Simulation summary

With DFT-r2SCAN, we obtain for Fe3N (P4mm) a maximum local magnetic moment of 2.68 μ_B, a J<sub>s</sub> of 0.00 T, an absolute spin polarisation at the Fermi level of 0.00 % and an energy change from FM to the most stable non-FM ordering of -44 meV per magnetic atom. Measurements on Fe3N (P6322) find an ordered moment of 2.2 μB (powder, for Fe, 4.2 K, time-of-flight neutron diffraction). Measurements on Fe3N (ε, P6322) find a saturation magnetisation of 1.407 T (298 K).